In3AlAs2Bi2 (P3m1); vdW-DF-cx (remark: doubtful: it includes the strain energy of another functional's geometry); E_form: 0.0 eV/atom
NaBTiO4 (I-4); DFT-r2SCAN; E_form: -2.8 eV/atom
MgPb3Sn2Te6 (C2/m); SCAN+rVV10 (remark: doubtful: it includes the strain energy of another functional's geometry); E_form: -0.4 eV/atom
Rb3VO4 (P-43m); vdW-DF; E_form: -2.4 eV/atom
Bi4Se3O4 (Amm2); DFT-PBEsol; E_form: -0.9 eV/atom
TaTiWMo (F-43m); DFT-HSE06 (remark: doubtful: it includes the strain energy of another functional's geometry); E_form: 0.0 eV/atom
GaBiSe4 (Cmmm); DFT (LDA); E_form: 0.0 eV/atom
Ag2TiCrS4 (P2/m); DFT-r2SCAN (remark: doubtful); E_form: -0.9 eV/atom
Ca2AlTaO6 (Fm-3m); DFT-r2SCAN; E_form: -3.3 eV/atom
PbSn3Te4 (Cmmm); DFT-PBEsol; E_form: -0.3 eV/atom
Ag4CuAl5 (P-6m2); DFT-HSE06; E_form: -0.1 eV/atom
Mg3ZrIr4 (Im-3m); rSCAN (remark: doubtful: it includes the strain energy of another functional's geometry); E_form: -0.6 eV/atom
NbTiSi2 (Amm2); DFT-PBEsol; E_form: -0.8 eV/atom
Mg2TaCu (I4/mmm); r2SCAN-L; E_form: 0.3 eV/atom
LiCd2GaO4 (I-42m); DFT-HSE06; E_form: -1.5 eV/atom
TiSi3C4 (P3m1); PET-OMAD-S (machine-learned potential); E_form: -0.2 eV/atom
NbPdGa (P-6m2); DFT-HSE06; E_form: -0.5 eV/atom
TiHfS4 (P-6m2); DFT (LDA) (remark: doubtful: it includes the strain energy of another functional's geometry); E_form: -1.4 eV/atom
MgInZr8Cu2 (I4/mmm); DFT-r2SCAN; E_form: -0.2 eV/atom
Sc2Au2C (R-3m); r2SCAN+D3(BJ)+SOC (remark: doubtful: it includes the strain energy of another functional's geometry); E_form: -0.6 eV/atom
Rb2HfBr4I2 (C2/m); PET-MAD-S 1.6 (machine-learned potential); E_form: -1.9 eV/atom
Ru2Si3 (P-3m1); DFT-HSE06; E_form: -0.5 eV/atom
ZrNiZnAl (P-6m2); SevenNet-0 (machine-learned potential); E_form: -0.5 eV/atom
RhAlCu4 (P4/mmm); PET-OMAD-S (machine-learned potential); E_form: -0.1 eV/atom
Ni2Sn (P4/nmm); SCAN+rVV10; E_form: -0.1 eV/atom
CdZn3GeO6 (R3m); r2SCAN+D3(BJ); E_form: -1.4 eV/atom
Cs2Rb2CdP2 (R-3m); SCAN+rVV10; E_form: -0.4 eV/atom
CaO; DFT (LDA); E_form: -3.4 eV/atom [measured: formation enthalpy = -636 kJ/mol (298 K)]
Rh7In (Fm-3m); DFT (LDA); E_form: -0.1 eV/atom
CrB-type HfAl; DFT-HSE06 (remark: doubtful: it includes the strain energy of another functional's geometry); E_form: -0.5 eV/atom [measured: formation enthalpy = -79.79 kJ/mol, or -0.4135 eV/atom (direct synthesis calorimetry)]
Cu2HfP2 (P-3m1); DFT (LDA); E_form: -0.7 eV/atom
FeCo2PtN (P4/mmm); SevenNet-0 (machine-learned potential); E_form: -0.1 eV/atom